DFT results

[DFT (r2SCAN)] TiCd5 [Cmmm]: highest magnetic moment on any atom = 1.30 Bohr magnetons, net magnetization = 0.00 T, spin polarization ratio at the Fermi energy (absolute value) = 0.00 %, energy advantage of parallel spin alignment over the best alternative arrangement = -46 meV per magnetic atom
[r2SCAN0] Y8Sc7MoO24 [P-1] (remark: the magnetic order is undecided): highest magnetic moment on any atom = 1.66 Bohr magnetons, net magnetization = 0.00 T, energy advantage of parallel spin alignment over the best alternative arrangement = -1 meV per magnetic atom
[DFT (r2SCAN)] PuIn7 [Fm-3m, #225] (remark: the magnetic order is undecided): highest magnetic moment on any atom = 5.32 Bohr magnetons, net magnetization = 0.33 T, spin polarization ratio at the Fermi energy (absolute value) = 6 %
[DFT (r2SCAN)] Zr2Fe [I4/mcm]: highest magnetic moment on any atom = 2.26 Bohr magnetons, net magnetization = 0.32 T, spin polarization ratio at the Fermi energy (absolute value) = 29 %, energy advantage of parallel spin alignment over the best alternative arrangement = 16 meV per magnetic atom
[DFT (r2SCAN)] PbOs2O6 [P-31m, #162]: highest magnetic moment on any atom = 1.14 Bohr magnetons, net magnetization = 0.00 T, energy advantage of parallel spin alignment over the best alternative arrangement = -279 meV per magnetic atom
[r2SCAN+rVV10] Hg8Cd7IrTe8Se8 [P1]: highest magnetic moment on any atom = 1.31 Bohr magnetons, net magnetization = 0.00 T, spin polarization ratio at the Fermi energy (absolute value) = 0.00 %, energy advantage of parallel spin alignment over the best alternative arrangement = -27 meV per magnetic atom
[DFT (PBEsol)] Ca16Zr15WO48 [P-1, #2] (remark: the magnetic order is undecided): highest magnetic moment on any atom = 0.71 Bohr magnetons, net magnetization = 0.02 T, spin polarization ratio at the Fermi energy (absolute value) = 100 %, energy advantage of parallel spin alignment over the best alternative arrangement = -3 meV per magnetic atom
[DFT (r2SCAN)] Mn4Pt10ZnGe [P2/m]: highest magnetic moment on any atom = 4.10 Bohr magnetons, net magnetization = 0.00 T, spin polarization ratio at the Fermi energy (absolute value) = 0.00 %, energy advantage of parallel spin alignment over the best alternative arrangement = -9 meV per magnetic atom
[DFT (r2SCAN)] Sr6Ga3O [Cmc21, #36]: highest magnetic moment on any atom = 0.39 Bohr magnetons, net magnetization = 0.00 T, spin polarization ratio at the Fermi energy (absolute value) = 0.00 %, energy advantage of parallel spin alignment over the best alternative arrangement = -22 meV per magnetic atom
[DFT (r2SCAN)] NiAl8Si7O28 [P1, #1] (remark: the magnetic order is undecided): highest magnetic moment on any atom = 2.03 Bohr magnetons, net magnetization = 0.10 T, energy advantage of parallel spin alignment over the best alternative arrangement = -1 meV per magnetic atom
[DFT (r2SCAN)] Ni5(PO4)4 [P-1, #2]: highest magnetic moment on any atom = 1.78 Bohr magnetons, net magnetization = 0.00 T, spin polarization ratio at the Fermi energy (absolute value) = 0.00 %, energy advantage of parallel spin alignment over the best alternative arrangement = -18 meV per magnetic atom
[DFT (r2SCAN)] Ti4TaIr [C2/m]: highest magnetic moment on any atom = 0.50 Bohr magnetons, net magnetization = 0.00 T, spin polarization ratio at the Fermi energy (absolute value) = 0.00 %, energy advantage of parallel spin alignment over the best alternative arrangement = -7 meV per magnetic atom
[DFT (r2SCAN)] ordered Mn3Ge0.5Si0.5 [C2/m, #12] (remark: the magnetic order is undecided): highest magnetic moment on any atom = 3.45 Bohr magnetons, net magnetization = 0.00 T, spin polarization ratio at the Fermi energy (absolute value) = 0.00 %
[DFT (r2SCAN)] MnNiSi [Pnma, #62]: highest magnetic moment on any atom = 3.17 Bohr magnetons, net magnetization = 0.99 T, spin polarization ratio at the Fermi energy (absolute value) = 13 %, energy advantage of parallel spin alignment over the best alternative arrangement = 53 meV per magnetic atom; vs experimental value: saturation moment per atom 0.8733 μB (saturation magnetization)
[DFT (r2SCAN)] GdIrCu [Pnma, #62] (remark: the magnetic order is undecided): highest magnetic moment on any atom = 7.04 Bohr magnetons, net magnetization = 1.51 T, spin polarization ratio at the Fermi energy (absolute value) = 1 %, energy advantage of parallel spin alignment over the best alternative arrangement = 1 meV per magnetic atom
[DFT (r2SCAN)] Zn8MnTa15N32 [P1, #1] (remark: the magnetic order is undecided): highest magnetic moment on any atom = 2.58 Bohr magnetons, net magnetization = 0.05 T, spin polarization ratio at the Fermi energy (absolute value) = 28 %, energy advantage of parallel spin alignment over the best alternative arrangement = 1 meV per magnetic atom